{"compound": "Al₄SiC₄", "space_group": "P6₃mc", "system": "[1-100] axis strained uniaxially by +2%", "method": "MS2", "calculated band gap [eV]": 1.2, "experiment": "unstrained Al4SiC4 (hexagonal, P63mc): band gap = 2.4 eV (single crystal, UV-Vis-NIR transmittance)"}
{"compound": "HfAg₂", "space_group": "P6/mmm", "method": "HISS", "calculated band gap [eV]": 0.0}
{"compound": "Hf₃SnO₈", "space_group": "P-43m", "method": "TM", "volume [Å³ per atom]": 11}
{"compound": "Ga₃NSb₂", "space_group": "I-4m2", "method": "HSEsol", "density of states within about 0.2 eV of the Fermi level [states/eV per atom]": 0.143}
{"compound": "ordered Ga₀.₂₅Al₀.₇₅Sb₀.₇₅As₀.₂₅", "space_group": "Pmm2", "system": "under biaxial strain of -1.5% in the (100) plane", "method": "SevenNet-l3i5 (machine-learned potential)", "remark": "without LO-TO splitting", "top optical phonon [cm⁻¹]": 312}
{"compound": "ordered Ca₂ZnSb₀.₅As₀.₅Bi", "space_group": "Cm", "method": "PET-OMAD-S (machine-learned potential)", "remark": "without LO-TO splitting", "top optical phonon [cm⁻¹]": 247}
{"compound": "TaAu", "space_group": "P4/nmm", "method": "vdW-DF3-opt1", "volume [Å³ per atom]": 17}
{"compound": "Ba2PbF6", "space_group": "Immm", "method": "hybrid DFT (HSE06)", "calculated band gap [eV]": 6.3}
{"compound": "MgGa4As4Se", "space_group": "R3m", "method": "hybrid DFT (HSE06)", "density [g/cm³]": 4.793, "mean distance to the nearest neighbour [Å]": 2.471, "lattice constant a [Å]": 4.038, "lattice constant c [Å]": 50.17, "mean distance from the Ga site to its 4 nearest neighbours [Å]": 2.467}
{"compound": "Pd₅CdSe", "space_group": "P4/mmm", "system": "lattice parameters set to Pd₅InSe values", "method": "DFT (r2SCAN)", "mean distance to the nearest neighbour [Å]": 2.627, "mean distance from the Cd site to its 12 nearest neighbours [Å]": 2.852}
{"compound": "Hf₆C₂O", "space_group": "P-31m", "method": "DFT (PBEsol)", "elastic constant C33 [GPa]": 297.3, "elastic constant C44 [GPa]": 79.23, "highest zone-centre vibration of the computed cell [cm⁻¹]": 613.9, "Poisson's ratio (Hill average)": 0.282, "longitudinal speed of sound in a polycrystal [km/s]": 4.712, "transverse speed of sound in a polycrystal [km/s]": 2.594}
{"compound": "LaCuSn₃", "space_group": "I4mm", "method": "hybrid DFT (HSE06)", "density of states within about 0.2 eV of the Fermi level [states/eV per atom]": 0.353}